{"formula": "mercury(II) telluride (HgTe)", "sg": "#216", "case": "biaxial ε∥ = -1.2%, (001) plane", "xc": "CAM-B3LYP", "calculated Eg [eV]": 2.1, "lab value": "unstrained HgTe (F-43m): band gap = 0.0 eV (300 K)"}
{"formula": "MoWTa₂C₄", "sg": "#25", "case": "constrained to the Ta₂WMoN₄ lattice", "xc": "WC", "calculated Eg [eV]": 0.0}
{"formula": "Be2Zn3CdSe2Te4", "sg": "C2", "xc": "HSE06", "calculated Eg [eV]": 2.2}
{"formula": "AgSn4", "sg": "Ccce", "xc": "HSE06", "calculated Eg [eV]": 0.0}
{"formula": "rock-salt calcia", "xc": "HSE12", "calculated Eg [eV]": 5.8, "lab value": "band gap = 7.0 eV (NaCl type, approximate value)"}
{"formula": "Ga₂S₂Te", "sg": "#109", "case": "biaxial ε∥ = +1.5%, (110) plane", "xc": "r2SCAN50", "calculated Eg [eV]": 5.4}
{"formula": "Ti3AgN", "sg": "P63/mmc", "xc": "HSE06", "calculated Eg [eV]": 0.0}
{"formula": "Bi₂ZnCdRb₂", "sg": "#187", "xc": "LAK", "calculated Eg [eV]": 0.0}
{"formula": "Be4IrAl", "sg": "F-43m", "xc": "B3PW91", "calculated Eg [eV]": 1.6}
{"formula": "Cs₂GeCl₂I₂", "sg": "#139", "case": "constrained to the Cs₂SnCl₂I₂ lattice", "xc": "LDA", "calculated Eg [eV]": 1.7}
{"formula": "MoHf₂", "sg": "#63", "case": "constrained to the Ta₂Mo lattice", "xc": "HSE06", "calculated Eg [eV]": 0.0}
{"formula": "In₃Al₃Ru₄Mn₂", "sg": "#139", "xc": "PBEsol", "calculated Eg [eV]": 0.0}
{"formula": "Ru₄NbWTi₂", "sg": "#123", "xc": "PBEsol", "calculated Eg [eV]": 0.0}
{"formula": "1T-vanadium(IV) selenide", "sg": "#164", "case": "under uniaxial strain of +2% in the [0001] direction", "xc": "HSE12s", "calculated Eg [eV]": 0.0}
{"formula": "tetragonal lead titanium oxide", "case": "biaxial ε∥ = +3%, (100) plane", "xc": "HSE06", "calculated Eg [eV]": 3.2}
{"formula": "Zn₂PN₃", "sg": "#36", "case": "biaxial ε∥ = -1%, (010) plane", "xc": "PBEsol", "calculated Eg [eV]": 2.8, "lab value": "unstrained Zn2PN3 (Cmc21): band gap = 3.8 eV (powder, 295 K, diffuse reflectance)"}